NaMgVO4 in Pc, no. 7 was studied in DFT-r2SCAN, where its cell volume per atom equals 15.4 Å³/atom.
CsKNiP2 in Cmcm, no. 63 was studied in DFT-r2SCAN, where its cell volume per atom equals 26.5 Å³/atom.
Na6OsO6 in R-3, no. 148 was studied in DFT-r2SCAN, where its cell volume per atom equals 12.7 Å³/atom.
double perovskite Ca2NiWO6 was studied in DFT-PBE, where its cell volume per atom equals 11.7 Å³/atom. When it is measured, the volume is 11.50 Å³/atom (diffraction).
Within DFT-r2SCAN, CaZrCoSi in P4/nmm is found to have a cell volume per atom of 22.0 Å³/atom.
Lu2CS in R-3m, no. 166 was studied in DFT-HSE06, where its cell volume per atom equals 17.6 Å³/atom.
Ag3Sb in Pmmn, no. 59 was studied in DFT-r2SCAN, where its cell volume per atom equals 19.5 Å³/atom. In experiments on Ag3Sb (Pmmn), the volume is 19.03 Å³/atom (diffraction).
Within DFT-r2SCAN, NaBaSb in P6_3/mmc, no. 194 is found to have a cell volume per atom of 35.2 Å³/atom.
Within DFT-r2SCAN, HgSiO3 in Pnma, no. 62 is found to have a cell volume per atom of 14.2 Å³/atom.
Ti4H7 in P-43m was studied in DFT-PBE, where its cell volume per atom equals 7.7 Å³/atom.
Within DFT-HSE06, LiLu2AuO4 in R3m, no. 160 is found to have a cell volume per atom of 14.2 Å³/atom.
MoSi2 in F222 was studied in DFT-PBE, where its cell volume per atom equals 13.5 Å³/atom. As measured, MoSi2 (I4/mmm) has a volume of 13.42 Å³/atom (diffraction).